Calculated properties

zinc-blende CuCl (F-43m)
functional: HSEsol
mean atomic volume: 19 Å3/atom
measured: volume = 19.90 Å³/atom (diffraction)

alpha-manganese sulphate
functional: r2SCAN+U
cell length a: 5.285 Å
length of lattice vector b: 8.078 Å
lattice parameter c: 6.826 Å
measured: a = 5.267, b = 8.046, c = 6.848 Å (diffraction, on the paper's own axes)